BaInS2Cl [Pmc21] / r2SCAN+rVV10 / mean atomic volume 27.6 A^3/atom
Ba3Zr4O11 [Cmmm] / r2SCAN meta-GGA / mean atomic volume 14.7 A^3/atom
MgFe$_{3}$B$_{8}$O$_{16}$ [C2, No. 5] / r2SCAN+U / mean atomic volume 8.1 A^3/atom
Cs$_{4}$SrV$_{2}$O$_{8}$ [C2, No. 5] / DFT (PBE) / mean atomic volume 22.1 A^3/atom
RbCaCl3 [R-3] / r2SCAN+rVV10 / mean atomic volume 32.2 A^3/atom
Rb$_{2}$TaNbSe$_{6}$ [Cm, No. 8] / r2SCAN+rVV10 / mean atomic volume 28.4 A^3/atom
Ru$_{3}$Ir [P6$_{3}$/mmc, No. 194] / r2SCAN meta-GGA / mean atomic volume 13.7 A^3/atom
Rb$_{2}$VF$_{6}$ [C2/m, No. 12] / r2SCAN+U / mean atomic volume 15.8 A^3/atom
Y$_{3}$Bi$_{4}$O$_{8}$Cl$_{5}$ [P4mm, No. 99] / r2SCAN meta-GGA / mean atomic volume 17.8 A^3/atom
beryllium molybdate [C222$_{1}$, No. 20] / r2SCAN meta-GGA / mean atomic volume 19.3 A^3/atom
NpPt2Ge2 [P21/c] / DFT (PBEsol) / mean atomic volume 18.2 A^3/atom
Li$_{3}$SmTl$_{4}$ [Pmma, No. 51] / r2SCAN meta-GGA / mean atomic volume 22.9 A^3/atom
Sr$_{3}$W$_{2}$O$_{9}$ [R$\bar{3}$c, No. 167] / r2SCAN+rVV10 / mean atomic volume 13.1 A^3/atom
Na$_{6}$Ni$_{3}$Sn$_{7}$O$_{20}$ [Pm, No. 6] / r2SCAN+U / mean atomic volume 11.9 A^3/atom
Y$_{2}$Pt$_{9}$Ga$_{8}$ [R$\bar{3}$m, No. 166] / r2SCAN meta-GGA / mean atomic volume 16.8 A^3/atom
FeGaIrO$_{6}$ [Cmmm, No. 65] / r2SCAN+U / mean atomic volume 10.4 A^3/atom
cadmium hexafluorozirconate [R$\bar{3}$, No. 148] / r2SCAN+U / mean atomic volume 17.4 A^3/atom
calcium metatantalate [C2/c, No. 15] / r2SCAN meta-GGA / mean atomic volume 11.3 A^3/atom; vs observed: CaTa2O6 (Pnma): volume 12.41 Å³/atom (diffraction)
tetragonal Ruddlesden-Popper Sr3Hf2O7 [I4/mmm] / r2SCAN0 / mean atomic volume 14.5 A^3/atom
Rb2PdI2Br4 [I4/mmm] / HSEsol / mean atomic volume 33.5 A^3/atom; vs observed: volume 35.45 Å³/atom (diffraction)
PtO2 [C2/m] / r2SCAN meta-GGA / mean atomic volume 11.2 A^3/atom
OsIrB2 [Pmm2] / r2SCAN meta-GGA / mean atomic volume 10.5 A^3/atom
KEuSi$_{2}$O$_{6}$ [P4/mmm, No. 123] / r2SCAN meta-GGA / mean atomic volume 9.5 A^3/atom
CsRbS [P4/nmm, No. 129] / r2SCAN+rVV10 / mean atomic volume 37.3 A^3/atom